Formula  Symmetry  Case  Method  Remark  Result  observed
AgAuO  Cmme  +1.6% axial strain in the [100] direction  PBEsol  -  lattice constant a 6.459 Å; cell length b 7.577 Å; c 4.203 Å; mass density 10.36 g/cm3; average nearest-neighbor distance 2.034 Å; minimum first-shell coordination distance d_min of Au 1.996 Å  -
Cs4HfSnCl12  R-3m  -  PBEsol  -  lattice constant a 7.315 Å; c 35.81 Å; mass density 3.764 g/cm3; average nearest-neighbor distance 2.717 Å  -
VRhAs  Pnma  -  PBE  -  lattice constant a 6.195 Å; cell length b 3.906 Å; c 7.302 Å  -
Mn2NiMoO6  R3  -  PBE+U  -  lattice constant a 5.296 Å; c 13.95 Å  -
Mo2Ru5Co  Amm2  -  PBE  -  lattice constant a 4.307 Å; cell length b 5.447 Å; c 9.425 Å; mass density 11.36 g/cm3; average nearest-neighbor distance 2.656 Å; minimum first-shell coordination distance d_min of Ru 2.639 Å  -
K3GaSe3  P21/c  -  PBE  -  lattice constant a 8.191 Å; cell length b 13.38 Å; c 10.55 Å; mass density 3.080 g/cm3; average nearest-neighbor distance 2.814 Å; angle β between the conventional lattice vectors a and c 127.7 degrees  -
As4Se3S3  -  isolated sheet, uniaxial strain εxx = +1%, x ∥ shortest lattice vector  PBE  doubtful  lattice constant a 4.579 Å  -
HfTiN  Pmn21  +1.2% axial strain in the [010] direction  PBE  -  lattice constant a 3.142 Å; cell length b 5.269 Å; c 5.077 Å; mass density 9.496 g/cm3; average nearest-neighbor distance 2.145 Å; minimum first-shell coordination distance d_min of Hf 2.229 Å  -
SnGeSi  Cm  ε_biax = +0.8% in the (001) plane  PBE  -  lattice constant a 14.04 Å; cell length b 4.240 Å; c 5.938 Å; mass density 4.562 g/cm3; average nearest-neighbor distance 2.488 Å; minimum first-shell coordination distance d_min of Si 2.374 Å  -
Zn3PBi  Pmm2  ε_biax = +2.4% in the (001) plane  PBEsol  -  lattice constant a 3.990 Å; cell length b 4.298 Å; c 6.384 Å; mass density 6.615 g/cm3; average nearest-neighbor distance 2.523 Å; minimum first-shell coordination distance d_min of P 2.426 Å  -
InGa2AlO6  R3  -0.5% axial strain in the [1-100] direction  r2SCAN  -  lattice constant a 5.055 Å; c 13.66 Å; mass density 6.197 g/cm3; average nearest-neighbor distance 1.932 Å; minimum first-shell coordination distance d_min of O 1.905 Å; d_max from O to its first coordination shell 2.269 Å  -
B2 ruthenium aluminide  -  -  PBEsol  -  lattice constant a 2.976 Å; mass density 8.066 g/cm3; average nearest-neighbor distance 2.577 Å  a = 2.992 Å (diffraction), density = 7.87 g/cm³ (CsCl type (B2), theoretical density)
Mn7CuPt2O12  C2  -  PBE+U  -  lattice constant a 10.42 Å; cell length b 9.053 Å; c 5.939 Å; angle β between the conventional lattice vectors a and c 96.70 degrees  -
M'-yttrium tantalate  P2/c  ε_biax = -1.5% in the (001) plane  PBEsol  -  lattice constant a 5.028 Å; cell length b 5.341 Å; c 5.339 Å; mass density 7.783 g/cm3; average nearest-neighbor distance 1.973 Å; minimum first-shell coordination distance d_min of Ta 1.869 Å  YTaO4 (M' monoclinic, P2/c): density = 7.55 g/cm³ (lightly doped phosphor); YTaO4 (P2/c): a = 5.109, c = 5.296 Å (powder, synchrotron X-ray diffraction, on the paper's own axes)
BaCaTiNbO6  P4mm  -  PBE  -  lattice constant a 4.022 Å; c 8.047 Å; mass density 5.282 g/cm3; average nearest-neighbor distance 2.137 Å; minimum first-shell coordination distance d_min of Ba 2.844 Å; d_max from Ba to its first coordination shell 2.914 Å  -
FeNiSi2O6  R-3  ε_biax = +2% in the (0001) plane  PBE  -  lattice constant a 5.146 Å; c 14.53 Å; mass density 3.987 g/cm3; average nearest-neighbor distance 1.714 Å; minimum first-shell coordination distance d_min of Ni 2.148 Å; d_max from Ni to its first coordination shell 2.148 Å  -
ZnCd2Hg3S3Te3  Cm  +0.5% biaxial strain in the (001) plane  r2SCAN  -  lattice constant a 7.607 Å; cell length b 13.20 Å; c 7.489 Å; mass density 6.435 g/cm3; average nearest-neighbor distance 2.545 Å; minimum first-shell coordination distance d_min of Te 2.620 Å  -
tetragonal BaNi2As2  -  +2.4% axial strain in the [110] direction  PBEsol  -  lattice constant a 4.104 Å; c 11.51 Å; mass density 6.934 g/cm3; average nearest-neighbor distance 2.541 Å; minimum first-shell coordination distance d_min of Ni 2.337 Å; d_max from Ni to its first coordination shell 2.337 Å  unstrained BaNi2As2 (I4/mmm): a = 4.141, c = 11.642 Å (single crystal, 295 K, single-crystal X-ray diffraction)
AgBiPCl  -  isolated sheet  r2SCAN  -  lattice constant a 3.879 Å; average nearest-neighbor distance 2.629 Å; vertical distance between the top and bottom atoms 4.474 Å; minimum first-shell coordination distance d_min of Bi 2.709 Å; d_max from Bi to its first coordination shell 2.709 Å  -
ScFe3Mn3Sn6  P6mm  ε_biax = +1.5% in the (0001) plane  PBE  -  lattice constant a 5.487 Å; c 8.896 Å; mass density 7.799 g/cm3; average nearest-neighbor distance 2.751 Å; minimum first-shell coordination distance d_min of Sn 2.706 Å; d_max from Sn to its first coordination shell 3.020 Å  -
Si5GeN8  Cc  ε_biax = +2% in the (001) plane  r2SCAN  -  lattice constant a 7.961 Å; cell length b 13.83 Å; c 5.616 Å; mass density 3.491 g/cm3; average nearest-neighbor distance 1.747 Å; minimum first-shell coordination distance d_min of N 1.724 Å  -
L10 iron palladium  -  -  PBE  -  lattice constant a 2.709 Å; c 3.770 Å; mass density 9.740 g/cm3; average nearest-neighbor distance 2.687 Å  a = 2.73, c = 3.73 Å (L1_0, small primitive tetragonal cell)
Pb2ZrTiO6  P4mm  -  PBE  -  lattice constant a 4.002 Å; c 8.911 Å; mass density 7.557 g/cm3; average nearest-neighbor distance 2.068 Å; minimum first-shell coordination distance d_min of Ti 1.760 Å; d_max from Ti to its first coordination shell 1.760 Å  -
SnSi5Ge6  C2  +3% uniaxial strain along [010]  PBEsol  -  lattice constant a 12.51 Å; cell length b 5.812 Å; c 7.917 Å; mass density 4.226 g/cm3; average nearest-neighbor distance 2.430 Å; minimum first-shell coordination distance d_min of Sn 2.600 Å  -
EuGaO3  C2/m  -1.6% uniaxial strain along [100]  PBEsol  -  lattice constant a 12.70 Å; cell length b 3.698 Å; c 5.831 Å; mass density 6.552 g/cm3; average nearest-neighbor distance 1.972 Å; minimum first-shell coordination distance d_min of Eu 2.283 Å  -
Mg2Zn3O5  R3m  -  PBE  -  lattice constant a 3.271 Å; c 39.83 Å; mass density 4.383 g/cm3; average nearest-neighbor distance 1.994 Å; minimum first-shell coordination distance d_min of Mg 1.986 Å; d_max from Mg to its first coordination shell 1.992 Å  -
Al2PAs  P3m1  -3% biaxial strain in the (11-20) plane  PBEsol  -  lattice constant a 3.870 Å; c 18.82 Å; mass density 3.179 g/cm3; average nearest-neighbor distance 2.361 Å; minimum first-shell coordination distance d_min of P 2.338 Å; d_max from P to its first coordination shell 2.381 Å  -
Pb2HfTiO6  P4mm  at a pressure of 20 GPa  PBE  -  lattice constant a 3.919 Å; c 7.956 Å; mass density 10.01 g/cm3; average nearest-neighbor distance 2.054 Å; minimum first-shell coordination distance d_min of Hf 1.961 Å; d_max from Hf to its first coordination shell 1.987 Å  -
Pt6GaAl  P4/mmm  at a pressure of 1.5 GPa  PBEsol  -  lattice constant a 3.873 Å; c 7.747 Å; mass density 18.11 g/cm3; average nearest-neighbor distance 2.727 Å  -
Hf6ZrTaN8  Fmm2  ε_biax = +2% in the (100) plane  PBEsol  -  lattice constant a 6.148 Å; cell length b 11.00 Å; c 10.97 Å; mass density 13.03 g/cm3; average nearest-neighbor distance 2.241 Å; minimum first-shell coordination distance d_min of N 2.221 Å  -
tellurium  Pm-3m  -  PBEsol  -  lattice constant a 3.144 Å; mass density 6.818 g/cm3; average nearest-neighbor distance 3.144 Å; minimum first-shell coordination distance d_min of Te 3.144 Å; d_max from Te to its first coordination shell 3.144 Å  Te (hexagonal-rhombohedral, metallic, P3121): density = 6.24 g/cm³
Mo3ReS8  Pmm2  ε_biax = +0.8% in the (010) plane  r²SCAN+D3(BJ)  -  lattice constant a 3.188 Å; cell length b 12.23 Å; c 5.545 Å; mass density 5.609 g/cm3; average nearest-neighbor distance 2.394 Å; minimum first-shell coordination distance d_min of Re 2.363 Å  -